Simulation summary

formula  space group  system  measured  method  cell volume per atom [Å3/atom]
orthorhombic ruthenium diboride  -  biaxially strained by +1.6% in the (001) plane  unstrained RuB2 (Pmmn): volume = 8.97 Å³/atom (diffraction)  r2SCAN  9.2
AlBN2  P-6m2  -  -  LDA  11.9
AlCu  R-3m  -0.5% biaxial strain in the (10-10) plane  unstrained AlCu (C2/m): volume = 14.03 Å³/atom (diffraction)  EAM (force field)  13.3
AuAg3Sn4 intermetallic  C2/m  -  -  MACE-MPA-0 (machine-learned potential)  24.1